DFT results

When monoclinic RuTmSr2O6 (space group P2_1/c) is calculated with DFT-r2SCAN (remark: 4f moments left out), the largest local moment is 1.59 Bohr magnetons, the μ0M is 0.00 T and the energy of the lowest non-ferromagnetic order relative to the ferromagnetic state is -41 meV per magnetic atom. Experiment gives it an ordered moment of 1.5 μB (for Ru, 10 K, neutron powder diffraction).